{"formula": "2H-LiNbS2", "sg": "P63/mmc", "xc": "r2SCAN meta-GGA", "static dielectric constant": 15}
{"formula": "double perovskite Ba2ScNbO6", "sg": "Fm-3m", "xc": "HSE06+D3", "calculated least direct gap [eV]": 4.34, "density [g/cm³]": 6.25, "energy above competing phases [meV/atom]": -97}
{"formula": "YRu₂Si₂", "sg": "I4/mmm, no. 139", "xc": "PBEsol, quasi-harmonic to first order", "mean linear thermal expansion at 300 K by PBEsol [10⁻⁶/K]": 6.8, "mean linear thermal expansion from 300 to 1000 K by PBEsol [10⁻⁶/K]": 7.4, "mean Grüneisen parameter at 300 K by PBEsol": 1.44, "thermal pressure coefficient at 300 K by PBEsol [MPa/K]": 3.26}
{"formula": "Al₂TeSe₄", "sg": "I4/m, no. 87", "xc": "HSE06, on the structure from r2SCAN+rVV10, of the electrons alone", "refractive index in HSE06": 2.811, "birefringence in HSE06": 0.631}
{"formula": "RbLiCrO4", "sg": "P31c", "xc": "the Bethe-Salpeter equation (on r2SCAN's bands)", "binding energy of the lowest singlet exciton by the Bethe-Salpeter equation [eV]": 3.188, "height of the first bright exciton above the lowest singlet [meV]": 442, "separation of the lowest singlet from the first that isn't dark [meV]": 442, "total oscillator strength of the first bright exciton [per nm³]": 0.21, "best-polarised oscillator strength of the first bright exciton [per nm³]": 0.6, "height of the lowest singlet exciton above the lowest triplet [meV]": 488.5}
{"formula": "BeP2O6", "sg": "P43212", "xc": "a learned potential, on a structure that the potential relaxed and DFT didn't", "volume by a learned potential, on a structure that it relaxed and DFT didn't [Å³ per atom]": 11.46, "formation energy by a learned potential, on a structure that it relaxed and DFT didn't [eV per atom]": -2.632, "energy above rivals by a learned potential, on a structure that it relaxed and DFT didn't [meV per atom]": 16, "expt.": "BeP2O6 (P21/c): volume = 11.51 Å³/atom (diffraction)"}
{"formula": "Rb3BN2", "sg": "C2/c", "xc": "an independent-particle absorption spectrum (r2SCAN+rVV10, shifted to HSE06's gap)", "electronic permittivity by independent particles": 3.44, "spread of the onset of absorption between polarisations [eV]": 0.36, "calculated height of the onset of absorption above the band gap [eV]": 0.97}
{"formula": "Nb₄CuSn₂B", "sg": "I4/mcm, no. 140", "xc": "r2SCAN, from the Fermi surface", "mean plasma frequency [eV]": 2.56}
{"formula": "ZnCN2", "sg": "I-4m2", "xc": "GW (G0W0@r2SCAN)", "calculated band gap [eV]": 5.1, "expt.": "ZnCN2 (I-42d): band gap = 4.32 eV (indirect gap)"}
{"formula": "AlSnAsO₆", "sg": "P312, no. 149", "xc": "HSE06 hybrid DFT", "formation energy [eV/atom]": -1.9}
{"formula": "MoTeO₆", "sg": "Pc, no. 7", "xc": "r2SCAN meta-GGA", "static dielectric constant": 27}
{"formula": "Sr₃TlN", "sg": "Pm3̄m, no. 221", "xc": "r2SCAN, for the best-conducting or the mean polarisation", "energy of the lowest plasmon for the best-conducting or the mean polarisation [eV]": 6.72}
{"formula": "Na₃YF₆", "sg": "R3, no. 146", "xc": "DFT-LDA", "volume [Å³/atom]": 14}
{"formula": "LiVO2", "sg": "I41/amd", "xc": "harmonic phonons (r2SCAN+U, with PBE+U's Born charges)", "lowest optical phonon at Γ (negative if imaginary) by r2SCAN+U [cm⁻¹]": 141, "highest phonon at Γ without the LO shift by r2SCAN+U [cm⁻¹]": 520, "lowest phonon among the waves that double the cell (negative if imaginary) by r2SCAN+U [cm⁻¹]": 133, "most imaginary phonon (negative, or 0 if there is none) by r2SCAN+U [cm⁻¹]": 0, "top of the phonon spectrum by r2SCAN+U [cm⁻¹]": 766, "mean phonon frequency by r2SCAN+U [cm⁻¹]": 389}
{"formula": "KBr₃", "sg": "Pnnm, no. 58", "xc": "G0W0@r2SCAN (with r2SCAN's spin-orbit coupling added)", "calculated least direct gap by G0W0 with spin-orbit coupling [eV]": 4.59, "calculated excess of the least direct gap over the band gap by G0W0 with spin-orbit coupling [eV]": 0.10}
{"formula": "LaThPt₂Si₂", "sg": "P6̄m2, no. 187", "xc": "anisotropic Eliashberg theory in PBEsol", "superconducting temperature by anisotropic Eliashberg theory [K]": 5.9}
{"formula": "B-Ta2O5", "sg": "C2/c", "xc": "HSE06 hybrid DFT", "electronic permittivity": 4.72, "lowest optical vibration at Γ [cm⁻¹]": 87, "highest vibration at Γ, with the longitudinal shift [cm⁻¹]": 1007, "expt.": "Ta2O5 (phase not stated): electronic permittivity = 4.84 (from refractive index squared)"}
{"formula": "TlF-I", "sg": "P4/nmm", "xc": "HSE06 hybrid DFT", "calculated band gap [eV]": 3.8}
{"formula": "InS", "sg": "P63/mmc", "xc": "r2SCAN meta-GGA", "formation energy [eV/atom]": -0.7, "expt.": "InS (Pnnm): formation enthalpy = -32 kcal/mol (298 K)"}
{"formula": "In₃Sn₄P₃Se₄", "sg": "P1, no. 1", "xc": "r2SCAN meta-GGA", "density [g/cm³]": 5.41, "energy above competing phases [meV/atom]": 61, "cohesive energy [eV/atom]": 3.25}
{"formula": "PbClF", "sg": "P31m", "xc": "r2SCAN+rVV10", "net magnetic moment [μB/atom]": 0.0}
{"formula": "YPdGa2", "sg": "Cmcm", "xc": "r2SCAN meta-GGA", "volume [Å³/atom]": 18}
{"formula": "YPS", "sg": "Pnma, no. 62", "xc": "r2SCAN meta-GGA", "formation energy [eV/atom]": -1.8}
{"formula": "Li₂CdGeO₄", "sg": "Pmn2₁, no. 31", "xc": "r2SCAN meta-GGA", "density [g/cm³]": 4.70, "energy above competing phases [meV/atom]": -23, "cohesive energy [eV/atom]": 4.37}